Computed values

| compound | symmetry | system | experiment | theory | remark | result |
|---|---|---|---|---|---|---|
| monoclinic Ca4Hf3TiO11 | Pm, No. 6 | - | - | r²SCAN+rVV10 | - | electronic DOS in a window of about ±0.4 eV centered on the Fermi energy 0.150 states/eV per atom |
| A15 Nb3Al | Pm-3n | at 1.5 GPa | - | HSE06 | - | cell volume per atom 17.1 Å^3/atom |
| tetragonal Cu4In3 | I4/mmm, No. 139 | - | - | PBEsol | - | ΔEf 0.08 eV per atom |
| trigonal PtSeTe | P3m1, No. 156 | - | - | LDA | doubtful: it includes the strain energy of another functional's geometry | ΔEf -0.39 eV per atom |
| tetragonal Cu2Ag | I4/mmm, No. 139 | constrained to the Pd2Ag lattice | - | EAM (force field) | - | compression modulus 86 GPa |
| Ti2MoGe2Si4 | C222 | +1.5% biaxial strain in the (100) plane, other dimensions held | - | PBEsol | - | electronic DOS in a window of about ±0.2 eV centered on the Fermi energy 0.320 states/eV per atom; elastic strain energy 8.305 meV/atom; avg. in-plane stress (+ = tension) 6.095 GPa |
| triclinic C14H4I6N4 | P-1, No. 2 | - | - | HSE06+D3(BJ) | - | CBM effective mass 4.60 mₑ |
| α-Ta2C | - | -1.5% (11-20) biaxial strain | unstrained Ta2C (P-3m1): volume = 13.77 Å³/atom (293 K, diffraction) | PBEsol | - | cell volume per atom 13.4 Å^3/atom |